Calculations on the (110) zinc-blende tantalum carbide surface (5.1 Å film) with PBEsol yield an electron work function of 4.1 eV. Measurements on TaC (Fm-3m) find a work function of 3.8 eV. With PBE, we obtain for the (100) TaMnSi4 surface [C2/m, no. 12] (7.8 Å film) an electron work function of 4.5 eV. With r2SCAN, we obtain for the (111) surface of AcH2 (actinium dihydride) [Fm-3m, no. 225] (13.5 Å film) an electron work function of 2.2 eV. With PBE, we obtain for the (100) YAlSi surface [Cmcm, no. 63] (6.0 Å film) an electron work function of 3.4 eV. With PBE, we obtain for the (111) fluorite-type nickel disilicide surface (18.7 Å film) an electron work function of 4.5 eV. As measured, NiSi2 (Fm-3m) has a work function of 5.03 eV. Calculations on the (100) Rb2PtS2 surface [Immm, no. 71] (3.7 Å film) with HSE06 yield an electron work function of 3.4 eV. With LDA, we obtain for the (100) surface of CoNi2Si6 [Immm] (5.7 Å film) an electron work function of 5.1 eV. With vdW-DF2, we obtain for a 2D sheet of SbGaSe2Te [Cm, no. 8] (2 layers) (remark: doubtful) an electron work function of 4.6 eV. With WC, we obtain for the (111) surface of CuNi3 [Pm-3m] (10.1 Å film) an electron work function of 5.2 eV. Calculations on a sheet of WTe2 [Pmn21] (3 layers) with PBE+D3(BJ) yield an electron work function of 4.3 eV. Experimentally, WTe2 (Pmn21) has a work function of 4.9 eV ((001) face, laser ARPES). With PBE, we obtain for the (001) eta-AuSn4 surface [Ccce, no. 68] (6.7 Å film) an electron work function of 4.0 eV. Calculations on the (110) surface of NbP [I41md] (8.2 Å film) with PBEsol yield an electron work function of 4.0 eV. Calculations on the (100) surface of PdP2 (palladium diphosphide) [C2/c, no. 15] (11.8 Å film) with r2SCAN yield an electron work function of 5.2 eV. With PBE, we obtain for the (110) Zr2OsCu surface [P4/mmm, no. 123] (9.2 Å film) an electron work function of 4.0 eV. Calculations on the (100) PtNiSi surface [I-4m2, no. 119] (9.7 Å film) with PW91 yield an electron work function of 5.1 eV. With PBE, we obtain for a slab model of the (110) surface of NiAl (nickel monoaluminide) (about 10 Å thick, with Sn for the outermost Al) an electron work function of 4.1 eV. With LDA, we obtain for a 2D sheet of VS2 (vanadium disulfide) [P-3m1, no. 164] (2 layers) an electron work function of 5.8 eV. Calculations on the (010) surface of TiVO4 [Cmmm] (13.0 Å film) with AM05 yield an electron work function of 5.1 eV. Calculations on the (110) MnCoNi2B2 surface [Fmm2, no. 42] (7.2 Å film) with PBEsol yield an electron work function of 4.6 eV. Calculations on the (100) CaPd2Ge2 surface [I4/mmm, no. 139] (8.7 Å film) with r2SCAN yield an electron work function of 4.1 eV. With PBE+D3(BJ), we obtain for an arsenic substitutional on sulfur (AsS) in a sheet of SnS2 (tin disulfide) (1 in 24) an electron work function of 6.3 eV. With PBEsol, we obtain for the (11-20) AuCuSn2 surface [P-3m1, no. 164] (6.3 Å film) an electron work function of 4.5 eV. With PBE+D3(BJ), we obtain for a sheet of CuSnO2 [P4mm] (1 layer) an electron work function of 5.1 eV. With RPBE, we obtain for the (001) B1 hafnium nitride surface (4.5 Å film) an electron work function of 1.9 eV. As measured, HfN (Fm-3m) has a work function of 3.7 eV.